Compound, Space group, Case, Functional, Result, observed
RhAsS, "Pmn21, no. 31", -, r2SCAN meta-GGA, unit-cell parameter a 3.661 Å; lattice constant b 4.743 Å; c 5.816 Å; calculated density 6.903 g/cm3; mean distance to the closest neighbouring atom 2.338 Å; minimum atomic pair distance r_min 2.314 Å, "RhAsS (pyrite-type derivative): density 7.22 g/cm³ (298 K, X-ray density)"
Sr2SeH2, "C2/m, no. 12", -, HSE06 hybrid DFT, unit-cell parameter a 3.962 Å; c 12.91 Å; calculated density 4.199 g/cm3; mean distance to the closest neighbouring atom 2.624 Å; average distance d_avg from Se to the 20 nearest atoms 3.636 Å, -
AlMnNb6, "Pm-3, no. 200", -, r2SCAN meta-GGA, unit-cell parameter a 5.120 Å, -
WSnCu6Se8, "F-43m, no. 216", -, r2SCAN meta-GGA, unit-cell parameter a 11.29 Å, -
CaSrSb, "I4/mmm, no. 139", -, r2SCAN meta-GGA, unit-cell parameter a 4.893 Å; c 17.34 Å; calculated density 3.992 g/cm3; mean distance to the closest neighbouring atom 3.351 Å; minimum atomic pair distance r_min 3.334 Å, -
Cr4SrSe8, "R-3m, no. 166", "Cr-site Nb (site 1 of 2), 1-in-8 replacement", DFT (PBEsol), unit-cell parameter a 7.082 Å; c 22.14 Å; average bond length at the dopant site (6 nearest neighbors) 2.567 Å; ΔV/V (per-atom volumes) 1.742 %, -
NiMg2O3, "P-3m1, no. 164", -, r2SCAN meta-GGA, unit-cell parameter a 2.974 Å; c 7.210 Å, -
UGeTe, "I4/mmm, no. 139", -, DFT (PBEsol), unit-cell parameter a 4.072 Å; c 16.86 Å, "a = 4.106, c = 17.601 Å"
Mg3Y3RhAgZn, P-6, -, r2SCAN meta-GGA, unit-cell parameter a 7.764 Å; c 3.848 Å; calculated density 5.090 g/cm3; mean distance to the closest neighbouring atom 2.829 Å; average distance d_avg from Zn to the 6 nearest atoms 2.727 Å, -
Ir5TiMg2B2, "P4/mbm, no. 127", "Ir-site Ag (4-fold site), 1-in-20 replacement", r2SCAN meta-GGA, unit-cell parameter a 9.474 Å; c 2.957 Å; average bond length at the dopant site (4 nearest neighbors) 2.331 Å; ΔV/V (per-atom volumes) 0.701 %, -
HfRu3C, Pm-3m, "Ta substituting for Hf, 1 in 8", r2SCAN meta-GGA, unit-cell parameter a 4.055 Å; average bond length at the dopant site (12 nearest neighbors) 2.825 Å; ΔV/V (per-atom volumes) -0.333 %, -
Zn2Mg5O7, "Immm, no. 71", "Mg-site Ca (site 1 of 3), 20% Ca doping", HSE06 hybrid DFT, unit-cell parameter a 3.031 Å; lattice constant b 4.365 Å; c 21.33 Å; average bond length at the dopant site (6 nearest neighbors) 2.255 Å; ΔV/V (per-atom volumes) 7.022 %, -
AlCoY2, "P4/mmm, no. 123", "Al-site Hg, 1-in-8 replacement", DFT (PBEsol), unit-cell parameter a 3.393 Å; c 7.167 Å; average bond length at the dopant site (14 nearest neighbors) 3.282 Å; ΔV/V (per-atom volumes) 0.608 %, -
Co3PtPd2, P3m1, -, r2SCAN meta-GGA, unit-cell parameter a 2.673 Å; c 12.79 Å, -
SnAl5Ba5, "P-6m2, no. 187", -, r2SCAN meta-GGA, unit-cell parameter a 6.064 Å; c 11.25 Å, "a = 6.051, c = 11.09 Å (diffraction)"
WRh6Sn, P4/mmm, -, r2SCAN meta-GGA, unit-cell parameter a 3.872 Å; c 7.782 Å, -
Mn3GaC, R-3m, -, r2SCAN meta-GGA, unit-cell parameter a 5.618 Å; c 6.877 Å, -
InSc5YN7, "R3m, no. 160", "Sc-site Pb (site 2 of 5), 1-in-15 replacement", r2SCAN meta-GGA, unit-cell parameter a 3.269 Å; c 55.53 Å; average bond length at the dopant site (6 nearest neighbors) 2.442 Å; ΔV/V (per-atom volumes) 1.847 %, -
GaSc6N7, "I4/mmm, no. 139", "N-site P (site 3 of 4), 14.3% P doping", r2SCAN meta-GGA, unit-cell parameter a 3.294 Å; c 32.34 Å; average bond length at the dopant site (6 nearest neighbors) 2.491 Å; ΔV/V (per-atom volumes) 12.50 %, -
AlGaSc2N4, "Cm, no. 8", -, r2SCAN meta-GGA, unit-cell parameter a 11.31 Å; lattice constant b 3.364 Å; c 6.049 Å, -
gahnite (Al2ZnO4), -, "Al-site Rh, 1-in-8 replacement", r2SCAN meta-GGA, unit-cell parameter a 8.136 Å; average bond length at the dopant site (6 nearest neighbors) 2.041 Å; ΔV/V (per-atom volumes) 2.043 %, -
Ra2ZnTeO6, Fm-3m, -, r2SCAN meta-GGA, unit-cell parameter a 8.277 Å, -
Ag3Te2, "P2, no. 3", "Ag-site Li (10-fold site), 1-in-18 replacement", r2SCAN meta-GGA, unit-cell parameter a 4.295 Å; lattice constant b 6.675 Å; c 4.361 Å; average bond length at the dopant site (10 nearest neighbors) 2.983 Å; ΔV/V (per-atom volumes) -0.314 %, -
Fe7Ni, I4/mmm, "Mn substituting for Fe (site 2 of 3), 1 in 28", DFT (PBEsol), unit-cell parameter a 3.946 Å; c 11.25 Å; average bond length at the dopant site (8 nearest neighbors) 2.405 Å; ΔV/V (per-atom volumes) -0.395 %, -